Computed values

HSE predicts that CaBr2 (calcium bromide) (#225) has a formation energy of -2.19 eV per atom. When CaBr2 (Pnnm) is measured, the formation enthalpy is -683 kJ/mol, or -2.36 eV/atom (298.15 K, solution calorimetry).

SevenNet-0 (machine-learned potential) gives Nb2Co (#140) a formation energy of -0.19 eV per atom.

HSE predicts that CsSbO2 (#15) has a formation energy of -1.52 eV per atom.

HSE predicts that HfIr7 (#225) (remark: doubtful: it includes the strain energy of another functional's geometry) has a formation energy of -0.42 eV per atom.

DFT-LDA gives CaZrP2O8 (#164) a formation energy of -3.10 eV per atom.

rev-vdW-DF2 predicts that Al5N2As3 (Imm2) (remark: doubtful: it includes the strain energy of another functional's geometry) has a formation energy of -0.68 eV per atom.

GGA-PBEsol predicts that In3Ga3N2P2As2 (P1) has a formation energy of -0.11 eV per atom.

DFT-LDA gives TaVAu10 (Imm2) (remark: not the ground state; doubtful: it includes the strain energy of another functional's geometry) a formation energy of -0.01 eV per atom.

PET-OMat-S (machine-learned potential) predicts that Al4Pb (#87) has a formation energy of 0.23 eV per atom.

DFT-LDA gives GaAl6P6As (#160) (remark: doubtful: it includes the strain energy of another functional's geometry) a formation energy of -0.55 eV per atom.

r²SCAN gives Li2SnGeS4 (#121) a formation energy of -0.88 eV per atom.

optB88-vdW predicts that TiNbAlC (P-3m1) has a formation energy of -0.68 eV per atom.

MS1 gives LaRu2AsP (#107) a formation energy of -0.92 eV per atom.

RPA@r2SCAN gives HfCu2 (#191) a formation energy of -0.11 eV per atom.

HSE gives Ba2CdGa2O6 (#12) a formation energy of -1.96 eV per atom.

GGA-PBEsol predicts that Ni2PtB3 (#12) has a formation energy of -0.16 eV per atom.